* CsPbF3 in Pnma: r2SCAN+rVV10 mass per unit volume 6.05 g/cm^3, cohesion energy 4.04 eV atom⁻¹ [expt.: CsPbF3 (Pm-3m): density 6 g/cm³]
* CaV₂O₄ in I4₁/a: DFT-r2SCAN maximum local magnetic moment 1.51 μB, net magnetization 0.59 T, energy change from FM to the most stable non-FM ordering 5 meV per magnetic atom [expt.: CaV2O4 (low-temperature monoclinic distorted CaFe2O4 type, P21/c): ordered moment 1.3 μB (single crystal, for V, 4.2 K, zero-field 51V NMR)]
* Pb2ScNbO6 in Cm: DFT-HSE06 computed bandgap 3.74 eV [expt.: Pb2ScNbO6 (alloy, Pm-3m): band gap 3.2 eV (optical absorption edge)]
* KAgF3 in Pnma: DFT-PBE V/N 16.9 Å³ per atom [expt.: volume 16.09 Å³/atom (293 K, diffraction)]
* NiMoF6 in R-3: DFT-r2SCAN net magnetization 0.00 μB/atom
* Ti₂MoIr₃Ga₃ in P6₃/mmc, spin-paired calculation: DFT-PBE ΔHf -0.55 eV atom⁻¹
* Na₅OsO₆ in C2/m: DFT-r2SCAN maximum local magnetic moment 0.41 μB, net magnetization 0.00 T, energy change from FM to the most stable non-FM ordering -5 meV per magnetic atom
* lanthanum orthoferrite perovskite in Pnma: r2SCAN+U ΔHf -2.85 eV atom⁻¹ [expt.: formation enthalpy -1374 kJ/mol, or -2.848 eV/atom (298 K)]
* AsN₃S₁₂Cl₄ in Cm: r2SCAN+D4 ΔHf -0.03 eV atom⁻¹
* CrOF in Cmcm: r2SCAN+rVV10 mass per unit volume 4.05 g/cm^3, cohesion energy 5.19 eV atom⁻¹
* Lu₃MgN in Pm3̄m: DFT-r2SCAN computed bandgap 0.00 eV
* SrCo(TeO₃)₂ in P2₁/c: r2SCAN+U ΔHf -1.66 eV atom⁻¹
* W4MoC5 in P-6m2, ion: C, by: vacancy, directions: 1: a learned potential (on structures that it relaxed and DFT didn't) carbon vacancy migration energy Em (machine-learning interatomic potential) 2.88 eV
* Cs₂LiAl₃F₁₂ in R3̄m: DFT-r2SCAN mass per unit volume 3.94 g/cm^3, formation energy ΔEcp relative to the most competing phases -26 meV/atom, cohesion energy 5.03 eV atom⁻¹
* CsLuO₂ in R3̄m: DFT-r2SCAN V/N 17.8 Å³ per atom
* Cr2ZrWO8 in P2: DFT-r2SCAN net magnetization 0.00 μB/atom
* Mg₆CoO₈ in Fm3̄m: DFT-r2SCAN (remark: the magnetic order is undecided) net magnetization 0.00 μB/atom
* AgScSe₂ in P3̄m1: r2SCAN+rVV10 V/N 21.4 Å³ per atom
* ZrMn6Fe2Sn4 in P6/mmm: DFT-r2SCAN net magnetization 2.05 μB/atom
* iron(IV) fluoride in Fdd2, metal: Li, start: crystal: r2SCAN+U (remark: the crystal is unstable) lower limit of the electrochemical stability window vs. Li 7.51 V
* NaCoF₄ in P1: r2SCAN+U mass per unit volume 3.43 g/cm^3, formation energy ΔEcp relative to the most competing phases 56 meV/atom
* Tl₂HgO₂ in C2/m: HSE06 with spin-orbit coupling difference between the direct and fundamental band gaps (HSE06+SOC) 0.44 eV, Eg(HSE06) − Eg(HSE06+SOC) 0.08 eV
* CaPm₂O₄ in Pbam: DFT-r2SCAN (remark: 4f moments left out) net magnetization 0.00 μB/atom
* LaNiAl₂ in Cmcm, compare: elements: DFT (LDA) LDA equilibrium volume 18.72 Å³ per atom, E_f (LDA) -0.581 eV atom⁻¹
* rock-salt PbTe in Fm-3m: DFT-PBE ΔHf -0.41 eV atom⁻¹ [expt.: formation enthalpy -73.2 kJ/mol (B1, 298 K)]
* ScFe₆Co₆ in C2/m: DFT-r2SCAN maximum local magnetic moment 3.07 μB, net magnetization 2.02 T, unsigned degree of spin polarisation at EF 8 %, energy change from FM to the most stable non-FM ordering 84 meV per magnetic atom
* Rb₂MgCrF₆ in P4/mmm: r2SCAN+U computed lowest direct bandgap 1.63 eV
* ThClF₃ in C2/m: DFT-HSE06 V/N 20.2 Å³ per atom
* MoCl3 in P63/mcm: r2SCAN+U+rVV10 computed lowest direct bandgap 3.80 eV
* Cs2Rh3Nb3Te12 in Pm: r2SCAN+rVV10 V/N 34.2 Å³ per atom
* NaVO(PO4) in Cc: DFT-r2SCAN maximum local magnetic moment 0.72 μB, net magnetization 0.00 T, energy change from FM to the most stable non-FM ordering -2 meV per magnetic atom
* Ag2CuF4 in C2/m: DFT-r2SCAN V/N 12.9 Å³ per atom